PBE run on MoTa2 (space group P-3m1) (remark: without LO-TO splitting) finished: ω_max(Γ) = 195 1/cm
PBEsol run on beta-AgI finished: mean atomic volume = 33.5 Å^3/atom; vs measured: volume 34.03 Å³/atom (diffraction)
MACE-MPA-0 (machine-learned potential) run on NiCuAl2 (space group P4/mmm), +1% biaxial strain in the (100) plane finished: min. optical phonon freq. at Γ (imag. as negative) = 129.1 1/cm
PBEsol run on ordered Zn0.5Cd0.5Te (space group P-4m2) (remark: without LO-TO splitting) finished: ω_max(Γ) = 173 1/cm
PBEsol run on MnCoPdNi (space group Pmm2) finished: mean atomic volume = 12.2 Å^3/atom
r²SCAN run on ScInO3 (space group R-3) finished: mean atomic volume = 12.2 Å^3/atom
SCAN run on rhombohedral BiFeO3, under biaxial strain of -4.5% in the (0001) plane (remark: not the ground state) finished: average DOS within approximately ±0.2 eV of the Fermi level = 0.306 states/eV per atom, spin polarisation of the electronic states near the Fermi level = -29.73 %, highest spin moment of any atom = 3.952 μB; vs measured: unstrained BiFeO3 (perovskite, R3c): ordered moment 3.7 μB (for Fe, neutron diffraction)
PBEsol run on stephanite (Ag5SbS4) finished: electron effective mass = 0.19 m_0
PBE run on Al2 Co1 Pt1 (space group P4/mmm), under biaxial strain of +2% in the (001) plane finished: magnetization M = 0.18 μB per atom
PBE run on Ag1 Ta1 W3 (space group Cm), at 2.5 GPa finished: average DOS within approximately ±0.2 eV of the Fermi level = 0.639 states/eV per atom
PW91 run on As1 K1 Mg1 (space group P4/nmm), under biaxial strain of -1.5% in the (100) plane finished: min. optical phonon freq. at Γ (imag. as negative) = 96.85 1/cm
PBEsol run on Ag1 Mg2 Pd1 (space group P4/mmm) finished: mean atomic volume = 16.6 Å^3/atom
optB86b-vdW run on Fe2 Ni1 (space group Cmme) finished: mean atomic volume = 11.0 Å^3/atom
PET-MAD-S 1.6 (machine-learned potential) run on Mo5 Ta3 (space group Pmmm), under biaxial strain of -1.5% in the (010) plane finished: elastic strain energy = 6.742 meV atom⁻¹, average in-plane stress (tensile positive) = -4.591 GPa
HSE06 run on Se2 Sn1, two-dimensional crystal, biaxial in-plane strain ε = +3% finished: VBM depth below vacuum = 6.76 eV
LDA run on inverse perovskite LiSrH3 (space group Pm-3m) finished: Poisson's ratio (Voigt–Reuss–Hill average) = 0.104, vL (polycrystal) = 6.215 km s⁻¹, vt (polycrystal) = 4.130 km s⁻¹, θD^el = 621.8 K
PET-OMat-S (machine-learned potential) run on C1 Ca1 N2 (space group R-3m), uniaxial strain ∥ [11-20]: -2.4% finished: mean atomic volume = 14.7 Å^3/atom; vs measured: unstrained C1 Ca1 N2 (R-3m): volume 14.54 Å³/atom (diffraction)
LAK run on ordered CdSe0.5Te0.5 (space group P3m1) finished: calculated Eg = 0.74 eV
LDA run on Br2 La1 Zr1 (space group R3m), under biaxial strain of +1% in the (0001) plane finished: mean atomic volume = 28.2 Å^3/atom
MACE-MPA-0 (machine-learned potential) run on Ca1 Cd1 (space group Pm-3m), at the lattice parameters of SrCd (remark: without LO-TO splitting) finished: ω_max(Γ) = 92 1/cm
PBEsol run on TiSi2O6 (space group C222), +1.5% biaxial strain in the (001) plane finished: min. optical phonon freq. at Γ (imag. as negative) = 10.72 1/cm, average electronic part of the relative permittivity = 2.767, n∞ (orientational average) = 1.663
PBE run on Cd1 Mg1 O4 Zn2 (space group P3m1), (0001)-plane biaxial strain: +2.25%, cell clamped out of plane (remark: doubtful: the gap is so narrow that the bands may be inverted) finished: hole effective mass mh* harmonically averaged over directions = 0.464 m_0
PET-MAD-S 1.6 (machine-learned potential) run on ordered Hg0.5Zn0.5Se (space group P3m1), at 1 GPa finished: mean atomic volume = 25.6 Å^3/atom
LDA run on ordered MoSe0.5Te1.5 (space group Pm) finished: average DOS within approximately ±0.4 eV of the Fermi level = 0.345 states/eV per atom
PBE+U run on Co1 Cs2 F6 Mn1 (space group P4/mmm) finished: enthalpy of formation = -2.80 eV per atom
PBEsol run on stannite Cu2CdSnS4 finished: mean atomic volume = 20.8 Å^3/atom
PBE+D3(BJ) run on 2H-WSe2 (space group P63/mmc), uniaxial strain ∥ [1-100]: -0.8% finished: elastic strain energy = 0.846 meV atom⁻¹, uniaxial tensile stress (negative in compression) = -1.591 GPa
PET-OMat-S (machine-learned potential) run on Co1 Cu2 Pt2 (space group R3m), uniaxial strain ∥ [11-20]: +1.5% finished: mean atomic volume = 13.5 Å^3/atom
PBE+D3(BJ) run on Cd1 Hg1 S1 Te1 (space group P3m1), +1% [0001] uniaxial strain, lateral dimensions fixed finished: min. optical phonon freq. at Γ (imag. as negative) = 19.75 1/cm
PBEsol run on Ca1 Cd4 Sb4 Ti1 (space group P2/m) finished: mean atomic volume = 25.9 Å^3/atom
PBE run on C2 Ge1 Re4 Si1 Y2 (space group Amm2), under biaxial strain of +2.4% in the (001) plane finished: maximum first-shell bond length around yttrium = 3.447 angstrom, εzz (z normal to the (001) plane) = -1.935 %
r2SCAN+D4 run on Bi2 Te3 (space group R-3m) finished: mean atomic volume = 35.3 Å^3/atom; vs measured: volume 33.87 Å³/atom (diffraction)